DFT-HSE06 run on ZnCdSSe (space group P3m1, no. 156), -1.6% isotropic strain within the (0001) plane finished: computed bandgap energy = 2.2 eV; vs experiment: Cd0.5Zn0.5S0.5Se0.5 (wurtzite, P63mc): band gap = 2.45 eV (film, 300 K, optical transmission)
LDA (VWN) run on CaRh3Ga2 (space group P6/mmm) (remark: doubtful) finished: density of states within about 0.2 eV of the Fermi energy = 0.516 states/eV per atom